Simulation summary

crystal & space group & system & method & remark & result & experiment \\
\hline
TaMoN & P4/nmm, tetragonal & - & PBEsol & - & lattice constant a 3.068 Å; lattice constant c 7.754 Å; density 13.24 g/cm³; mean distance to the nearest neighbour 2.170 Å & a = 3.081, c = 7.8 Å (diffraction) \\
KCl & - & - & LDA & - & bulk modulus 24 GPa & bulk modulus 17.4 GPa (NaCl structure, 298 K, adiabatic) \\
YAg₂Al & P6₃/mmc, hexagonal & at the lattice parameters of YPd₂Al & HSEsol+SOC & - & density of states within about 0.2 eV of the Fermi level 0.476 states/eV per atom & - \\
SrAgAsO₄ & Cmcm, orthorhombic & - & PBEsol & - & volume 15.0 Å³/atom & - \\
Ta4NbW & C2/m & +1.6% biaxial strain in the (010) plane, other dimensions held & PBEsol & - & lowest optical phonon at the zone centre (negative if imaginary) 103.5 cm⁻¹ & - \\
FeScF₆ & R3̄, rhombohedral & - & HSE06 & doubtful & calculated band gap 5.35 eV & - \\
InGa₃NAs₃ & Amm2, orthorhombic & - & PBEsol & - & energy of formation -0.03 eV/atom & - \\
IrAsSe & P213 & - & vdW-DF2 & - & energy of formation -0.40 eV/atom & - \\